DFT results

crystal; symmetry; case; measured; functional; remark; result
ZrTiSn2S2Se6; No. 8; -; -; optB88-vdW; doubtful: the gap is so narrow that the bands may be inverted; electron effective mass 0.60 m_0
Sr4YSc7O16; Pm; at 2 GPa; -; B1WC; -; calculated smallest valence-to-conduction band gap at the same k-point 4.945 eV
Pb3SnSe3Te; No. 160; (0001) in-plane biaxial strain of -3%, no out-of-plane cell relaxation; -; r2SCAN+rVV10; -; "strain energy per atom 20.57 meV atom⁻¹; mean in-plane stress σ∥ (positive = tensile) -3.896 GPa"
Mg2GeSe4; No. 121; -; -; MS-PBEl; -; E_f -0.85 eV/atom
Nb2PbC; No. 194; -; -; vdW-DF2; -; calculated bandgap 0.00 eV
KMgSb; P4/nmm; -; -; PBEsol; -; "Voigt–Reuss–Hill shear modulus 15.24 GPa; E_Hill 37.84 GPa; elastic stiffness coefficient c11 56.25 GPa; elastic stiffness coefficient c12 7.65 GPa; elastic stiffness coefficient c13 14.17 GPa"
Sc4S; No. 166; 2 GPa; -; r2SCAN+D3(BJ); -; electronic DOS in a window of about ±0.2 eV centered on the Fermi energy 1.175 states/eV per atom
S; No. 154; [0001] axis strained by +1.5%, remaining dimensions unchanged; -; r2SCAN+D3(BJ); -; "strain energy per atom 2.343 meV atom⁻¹; uniaxial tensile stress (negative in compression) 2.095 GPa"
BeLi2SnS4; No. 82; -; -; PET-OMat-S (machine-learned potential); -; B0 43 GPa
AuAlSe2; P42/m; -; -; r²SCAN; doubtful; "lattice thermal conductivity (κxx + κyy + κzz)/3 at 300 K 2.602 W/(m·K); phonon thermal conductivity perpendicular to the c-axis at 300 K 1.385 W/(m·K); κL,c(300 K) 5.036 W/(m·K); average lattice thermal conductivity of the isotopically pure crystal at 300 K 2.625 W/(m·K)"
Ti2Ge; P4/nmm; -; -; r2SCAN-L; -; electronic DOS in a window of about ±0.2 eV centered on the Fermi energy 0.903 states/eV per atom
Ag2InGaSeTe3; P1; -; -; PBEsol; -; B0 49 GPa
Zr2TiRh; No. 123; -; -; r²SCAN; -; volume 18.8 A^3/atom
NiCu2Al; No. 123; -; -; r²SCAN; -; "ab-plane electron-phonon resistivity at 300 K 6.208 micro-ohm cm; 300 K lattice-scattering resistivity along c 9.186 micro-ohm cm; total EPC strength λ 0.231; mean free path le of conduction electrons at 300 K 12.87 nm"
V2MnFeRu4; No. 139; -; -; PBEsol; -; volume 12.9 A^3/atom
Co2NiAl3; C2/m; -3% biaxial strain in the (001) plane; -; LDA; -; electronic DOS in a window of about ±0.2 eV centered on the Fermi energy 0.416 states/eV per atom
YAlN2; No. 156; -1.5% uniaxial strain parallel to [1-100]; -; r²SCAN; -; calculated bandgap 2.21 eV
ZnHfN2; P3m1; -; -; DD-r2SCANH; -; calculated smallest valence-to-conduction band gap at the same k-point 3.910 eV
In3Al2P3As2; R3m; at 3 GPa; -; HSE06; -; volumetric change -3.791 %
ZnGa2SiN4; I-42m; -; -; LAK; -; calculated bandgap 3.40 eV
SbGaO3; Pcca; -; -; r²SCAN; -; E_f -1.68 eV/atom
ZrTiAg; No. 107; -1% uniaxial strain parallel to [100]; -; HSE06; without LO-TO splitting; highest optical phonon frequency at Γ 259 cm^-1
Cs2CdO2; I4/mmm; -; -; PBEsol; -; calculated smallest valence-to-conduction band gap at the same k-point 1.772 eV
KNaTa2O6; Fm-3m; -; -; PBEsol; -; electron effective mass 0.39 m_0
La3Zn2Sn2; Immm; -; -; PBEsol; -; ΘD (elastic) 222.4 K
P; R-3m; -; P (orthorhombic A17 black phosphorus, Cmce): highest zone-centre phonon 467 cm⁻¹ (Raman); PBEsol+D3(BJ); without LO-TO splitting; highest optical phonon frequency at Γ 578 cm^-1
Sr2CdO3; No. 164; -; -; LDA; doubtful: it includes the strain energy of another functional's geometry; E_f -2.44 eV/atom
CsKLi2ZrSe4; P2; -; -; PET-OMAD-S (machine-learned potential); -; "Voigt–Reuss–Hill shear modulus 8.58 GPa; E_Hill 21.59 GPa; maximum zone-centre phonon frequency ω_max of the modelled cell 411.0 cm^-1; ΔE_mix vs. C222 Cs2Li2ZrSe4 and C222 K2Li2ZrSe4 2.224 meV atom⁻¹; Hill-averaged Poisson ratio 0.258; aggregate compressional wave velocity VP 2.670 km s⁻¹"
Al2S2ClBr; No. 8; ε_biax = -1.2% in the (010) plane; -; r2SCAN+D3(BJ); -; "strain energy per atom 0.706 meV atom⁻¹; mean in-plane stress σ∥ (positive = tensile) -0.395 GPa"
IrAuSn4; P4/mmm; -; -; PBEsol; -; E_f -0.23 eV/atom
Zr3NbV4Ge4; No. 107; -; -; r2SCAN+D3(BJ)-ATM; -; volume 16.3 A^3/atom
RhPtO2; No. 166; -; -; PBEsol; -; volume 11.7 A^3/atom